hexagonal Ti2TaC (titanium tantalum carbide) in P6_3/mmc, #194, at a pressure of 20 GPa
functional: HSE
volume: 12.9 Å³/atom

tetragonal MgZrCu intermetallic in P4/nmm, #129
functional: r²SCAN
volume: 18.6 Å³/atom

orthorhombic EuPtAl2 intermetallic in Cmcm, #63
functional: MACE-MPA-0 (machine-learned potential)
volume: 20.5 Å³/atom

Pb3Zn4Te7 in Cm
functional: HSE
volume: 35.6 Å³/atom

AgCu2In4 in R-3m
functional: PET-OMat-S (machine-learned potential)
volume: 21.6 Å³/atom

In5AlP5Sb in P3m1, -1% uniaxial strain along [1-100]
functional: vdW-DF2
volume: 28.8 Å³/atom

monoclinic SnGeSi4C4 in Cm, #8, at a pressure of 3 GPa
functional: r²SCAN
volume: 12.8 Å³/atom

In4Ga2Sb3As3 in P-4m2
functional: GAM
volume: 32.5 Å³/atom

tetragonal B2Al3N4P in I-4m2, #119
functional: PBEsol+D3(BJ)
volume: 9.6 Å³/atom

hexagonal tantalum nitride in P-62m, #189
functional: GGA-PBEsol
volume: 11.2 Å³/atom
expt.: volume = 11.34 Å³/atom (diffraction)

2H beta-gallium selenide, -2% axial strain in the [11-20] direction
functional: rev-vdW-DF2
volume: 24.7 Å³/atom
expt.: unstrained GaSe (P63/mmc): volume = 24.24 Å³/atom (diffraction)

monoclinic SnMg3Si2O8 in C2/m, #12
functional: GGA-PBEsol
volume: 12.0 Å³/atom

trigonal SrMgAg2In2 intermetallic in P-3m1, #164, biaxial ε_∥ = +0.5%, (0001) plane
functional: GGA-PBEsol
volume: 24.2 Å³/atom

bronze-phase titanium dioxide, +1% axial strain in the [100] direction
functional: GFN1-xTB (tight binding)
volume: 10.6 Å³/atom
expt.: unstrained TiO2 (P42/mnm): volume = 10.41 Å³/atom (diffraction)

CaHf2Pt3 in P4/mmm
functional: GGA-PBEsol
volume: 19.2 Å³/atom

Cs4Rb2SbP in P-6m2
functional: PET-MAD-S 1.6 (machine-learned potential)
volume: 48.9 Å³/atom

VPO5 in P4/nmm, started as P4/n
functional: BEEF-vdW
volume: 12.7 Å³/atom
expt.: VPO5 (Pnma): volume = 11.87 Å³/atom (diffraction)

trigonal palladium ditelluride in P-3m1, #164, biaxial ε_∥ = -3%, (10-10) plane
functional: PET-OMat-S (machine-learned potential)
volume: 24.5 Å³/atom
expt.: unstrained PdTe2 (P-3m1): volume = 23.90 Å³/atom (113 K, diffraction)

orthorhombic Ti5Mg3 intermetallic in Cmmm, #65
functional: r²SCAN
volume: 18.5 Å³/atom

orthorhombic B5N4Sb in Imm2, #44
functional: PET-MAD-S 1.6 (machine-learned potential)
volume: 8.0 Å³/atom

rhombohedral Ta2Mo5 intermetallic in R-3m, #166
functional: PET-OMat-S (machine-learned potential)
volume: 16.4 Å³/atom

monoclinic Cd4Pb6Se4TeS5 in Pm, #6, -1.5% axial strain in the [100] direction
functional: GGA-PBEsol
volume: 24.9 Å³/atom

orthorhombic MgLa2Co2 intermetallic in Cmmm, #65, -1.2% axial strain in the [001] direction
functional: GGA-PBEsol
volume: 22.7 Å³/atom

orthorhombic Mg6SiGe3 in Immm, #71
functional: SevenNet-l3i5 (machine-learned potential)
volume: 19.9 Å³/atom

WPtNi2Al4 in R3m, +1.5% uniaxial strain along [11-20]
functional: GGA-PBEsol
volume: 13.3 Å³/atom

orthorhombic copper germanium telluride in Fdd2, #43
functional: PET-OMAD-S (machine-learned potential)
volume: 26.4 Å³/atom

R-phase TiNi in P-3, #147
functional: GGA-PBEsol
volume: 13.1 Å³/atom
expt.: volume = 13.66 Å³/atom (diffraction)

C14H10N4O4 in P-1, at 1 GPa
functional: rVV10
volume: 9.6 Å³/atom
expt.: C14H10N4O4 (P-1) at ambient pressure: volume = 10.53 Å³/atom (298 K, diffraction)

CuAg7 in Fm-3m, +2% biaxial strain in the (100) plane
functional: r²SCAN
volume: 17.0 Å³/atom

orthorhombic Fe7Pt intermetallic in Cmmm, #65, biaxial ε_∥ = +2%, (010) plane
functional: PET-OMat-S (machine-learned potential)
volume: 12.6 Å³/atom

Ga2AlAs3 in Cmc21, -0.5% uniaxial strain along [100]
functional: GFN1-xTB (tight binding)
volume: 23.2 Å³/atom

rhombohedral Al5Ga3PAs7 in R3m, #160, at a pressure of 3 GPa
functional: GFN1-xTB (tight binding)
volume: 21.5 Å³/atom